DFT results

According to DFT (PBE), Mn5NiSnGe [Amm2] (-1.5% uniaxial strain along [001]) has a magnetic moment of 1.11 μ_B/atom.
According to DFT (PBE), orthorhombic ordered Mg₀.₂₅Cd₀.₅Hg₀.₂₅Se [Pmm2] (ε_[010] = -3%, uniaxial) has an average volume per atom of 29.0 A^3/atom.
In the lab, In0.25Ga0.75N (alloy, wurtzite, P63mc) shows a band gap of 2.71 eV (film, spectroscopic ellipsometry). According to HSE06@PBE, InGa3N4 [Amm2] (-1.5% biaxial strain in the (010) plane, other dimensions held) has a computed direct band gap of 1.877 eV.
At the DFT (PBE) level, monoclinic GePb₃Sn₂ [Cm] shows an E_form of 0.18 eV/atom.